DFT results

Measurements on TmPO4 (I41/amd) find a = 6.839, c = 5.986 Å (tetragonal). With r²SCANh, we obtain for thulium phosphate [I4_1/amd, No. 141] an a of 6.787 Å and a lattice parameter c of 5.937 Å.
With LAK, we obtain for Tl4Ta2S11 [P-1, No. 2] an a of 8.132 Å, a lattice parameter b of 9.117 Å, a lattice parameter c of 13.689 Å, an α of 71.97 deg, a lattice parameter β of 88.71 deg and a unit-cell parameter γ of 85.55 deg.
As measured, TiO2 (P42/mnm) has a = 4.59 Å (tP6). Calculations on rutile (titanium dioxide) with DFT-PBEsol yield an a of 4.591 Å and a lattice parameter c of 2.939 Å.
Experiment gives TiAl3 (I4/mmm) a = 3.85, c = 8.6 Å (TiAl3 type (DO22)). With BLYP, we obtain for D022 titanium trialuminide an a of 3.878 Å and a lattice parameter c of 8.743 Å.
In the lab, Sr(NO3)2 (Pa-3) shows a = 7.83 Å (G2_1 type, cubic). With vdW-DF3-opt2, we obtain for Sr(NO3)2 [Pa-3] an a of 7.733 Å.
Experiment gives Rh2S3 (Pbcn) a = 8.462, b = 5.985, c = 6.138 Å (diffraction, on the paper's own axes). Calculations on bowieite (rhodium(III) sulfide) with DFT-PBEsol yield an a of 8.418 Å, a lattice parameter b of 5.963 Å and a lattice parameter c of 6.099 Å.
Experiment gives NiGa (Pm-3m) a = 2.892 Å (diffraction). With HSEsol, we obtain for B2 NiGa [Pm-3m] an a of 2.854 Å.
Experiment gives CsTmCdTe3 (Cmcm) a = 4.457, b = 16.824, c = 11.696 Å (293 K, diffraction, on the paper's own axes). Calculations on CsTmCdTe3 [Cmcm, No. 63] with vdW-DF2 yield an a of 4.636 Å, a lattice parameter b of 17.276 Å and a lattice parameter c of 12.188 Å.
In the lab, Zr3N4 (I-43d) shows a = 6.74 Å (powder). With DFT (LDA), we obtain for c-Zr3N4 [I-43d] an a of 6.657 Å.
In the lab, Yb2Ni12P7 (P-6) shows a = 9.051, c = 3.658 Å (diffraction). With HSE06+D3, we obtain for Yb2Ni12P7 [P-6, No. 174] an a of 8.865 Å and a lattice parameter c of 3.553 Å.
Measurements on CaIrO3 (Cmcm) find a = 3.143, b = 9.857, c = 7.292 Å (on the paper's own axes). Calculations on calcium iridate [Cmcm, No. 63] with AM05 yield an a of 3.173 Å, a lattice parameter b of 9.693 Å and a lattice parameter c of 7.251 Å.
With rVV10, we obtain for Na2CdGe2S6 [Cc, No. 9] an a of 7.256 Å, a lattice parameter b of 12.761 Å, a lattice parameter c of 11.716 Å and a lattice parameter β of 98.23 deg.
In the lab, Os (P63/mmc) shows a = 2.734, c = 4.32 Å (powder X-ray diffraction). With revPBE, we obtain for osmium [P6_3/mmc, No. 194] an a of 2.761 Å and a lattice parameter c of 4.356 Å.
When Hg3AsS4Cl (P63mc) is measured, a = 7.45, c = 9.022 Å (single crystal, 293 K, single-crystal X-ray diffraction). Calculations on Hg3AsS4Cl [P6_3mc, No. 186] with rev-vdW-DF2 yield an a of 7.537 Å and a lattice parameter c of 8.968 Å.
As measured, AgCd2GaS4 (Pmn21) has a = 8.139, b = 6.939, c = 6.601 Å (293 K, diffraction, on the paper's own axes). Calculations on AgCd2GaS4 [Pmn2_1, No. 31] with RPBE yield an a of 8.367 Å, a lattice parameter b of 7.095 Å and a lattice parameter c of 6.777 Å.
In the lab, GdFe2 (Fd-3m) shows a = 7.36 Å (degassed in ultrahigh vacuum at about 950 C). With HSEsol, we obtain for C15 GdFe2 [Fd-3m] an a of 7.398 Å.
In experiments on GdC2 (I4/mmm), a = 3.718, c = 6.275 Å (α, tetragonal CaC2 type). With vdW-DF-cx, we obtain for alpha-gadolinium dicarbide an a of 3.686 Å and a lattice parameter c of 6.237 Å.
Measurements on HfRh3 (Pm-3m) find a = 3.911 Å (diffraction). Calculations on HfRh3 [Pm-3m, No. 221] with DFT-PBEsol yield an a of 3.895 Å.
Experimentally, LaSi2 (I41/amd) has a = 4.31 Å. With AM05, we obtain for alpha-ThSi2-type lanthanum disilicide [I4_1/amd, No. 141] an a of 4.266 Å and a lattice parameter c of 13.798 Å.
As measured, Sr2SnSe5 (P21212) has a = 12.057, b = 16.583, c = 8.639 Å (293 K, diffraction, on the paper's own axes). Calculations on Sr2SnSe5 [P2_12_12, No. 18] with MS2 yield an a of 12.160 Å, a lattice parameter b of 16.586 Å and a lattice parameter c of 8.657 Å.
When YNiAl (P-62m) is measured, a = 7.045, c = 3.845 Å (hexagonal ZrNiAl type, 300 K, powder XRD). Calculations on YNiAl [P-62m, No. 189] with r²SCAN+D4 yield an a of 6.997 Å and a lattice parameter c of 3.800 Å.
Experiment gives Bi2MnTe4 (R-3m) a = 4.314, c = 40.741 Å. With r²SCAN+D4, we obtain for manganese bismuth telluride [R-3m, No. 166] an a of 4.317 Å and a lattice parameter c of 41.935 Å.
Experimentally, Co2FeGe (Fm-3m) has a = 5.743 Å. Calculations on Heusler Co2FeGe [Fm-3m, No. 225] with BLYP yield an a of 5.835 Å.
Experiment gives K3B6O10Br (R3m) a = 10.125, c = 8.869 Å (296 K, diffraction). With r²SCAN+D3, we obtain for K3B6O10Br [R3m, No. 160] an a of 10.088 Å and a lattice parameter c of 8.779 Å.